compound & symmetry & theory & remark & result & experiment \\
\hline
Cu4O3 & I41/amd, tetragonal & r2SCAN+U+rVV10 & - & largest site-resolved magnetic moment 0.64 Bohr magnetons; magnetization 0.00 T; energy by which FM order is favored over the best competing order -19 meV per magnetic atom & ordered moment 0.46 μB (single crystal, for Cu, single-crystal neutron diffraction) \\
Nb5FeO14 & P-1, triclinic & r2SCAN & - & largest site-resolved magnetic moment 3.53 Bohr magnetons; magnetization 0.00 T; energy by which FM order is favored over the best competing order -349 meV per magnetic atom & - \\
GeV3OS4 & P2/m, monoclinic & r2SCAN+rVV10 & the magnetic order is undecided & largest site-resolved magnetic moment 2.09 Bohr magnetons; magnetization 0.24 T; absolute value of the spin polarization at E_F 47 %; energy by which FM order is favored over the best competing order -35 meV per magnetic atom & - \\
Fe3Cr5Ba & P4/nmm, tetragonal & r2SCAN & the magnetic order is undecided & largest site-resolved magnetic moment 3.33 Bohr magnetons; magnetization 0.24 T; absolute value of the spin polarization at E_F 15 % & - \\
CaMgNb2O6 & P42/nmc & r2SCAN & - & largest site-resolved magnetic moment 0.40 Bohr magnetons; magnetization 0.00 T; absolute value of the spin polarization at E_F 0.00 %; energy by which FM order is favored over the best competing order -15 meV per magnetic atom & - \\
TaTi2S5 & P-3m1, trigonal & r2SCAN+rVV10 & the magnetic order is undecided & largest site-resolved magnetic moment 0.38 Bohr magnetons; magnetization 0.02 T; absolute value of the spin polarization at E_F 25 %; energy by which FM order is favored over the best competing order 0.0 meV per magnetic atom & - \\
MnCo2CuInSi & R3m & r2SCAN & - & largest site-resolved magnetic moment 3.24 Bohr magnetons; magnetization 0.00 T; absolute value of the spin polarization at E_F 0.00 %; energy by which FM order is favored over the best competing order -9 meV per magnetic atom & - \\
GdB2C & Pbam, orthorhombic & r2SCAN & the magnetic order is undecided & largest site-resolved magnetic moment 6.97 Bohr magnetons; magnetization 0.00 T; absolute value of the spin polarization at E_F 0.00 %; energy by which FM order is favored over the best competing order -4 meV per magnetic atom & - \\
WRu2O6 & P21/c, monoclinic & r2SCAN & - & largest site-resolved magnetic moment 0.66 Bohr magnetons; magnetization 0.12 T; absolute value of the spin polarization at E_F 93 %; energy by which FM order is favored over the best competing order -12 meV per magnetic atom & - \\
manganous fluoride (MnF2) & Fd-3m, cubic & HSE06 & - & largest site-resolved magnetic moment 4.09 Bohr magnetons; magnetization 0.00 T; energy by which FM order is favored over the best competing order -34.7 meV per magnetic atom & MnF2 (rutile, P42/mnm): ordered moment 5 μB (for Mn) \\
cobaltous oxide (CoO) & P42/mmc, tetragonal & r2SCAN+U & - & largest site-resolved magnetic moment 2.50 Bohr magnetons; magnetization 0.00 T; energy by which FM order is favored over the best competing order -71 meV per magnetic atom & CoO (rock salt, Fm-3m): ordered moment 3.8 μB (for Co) \\
MnTi7C8 & Fm-3m, cubic & r2SCAN & - & largest site-resolved magnetic moment 2.48 Bohr magnetons; magnetization 0.20 T; absolute value of the spin polarization at E_F 16 %; energy by which FM order is favored over the best competing order 13 meV per magnetic atom & - \\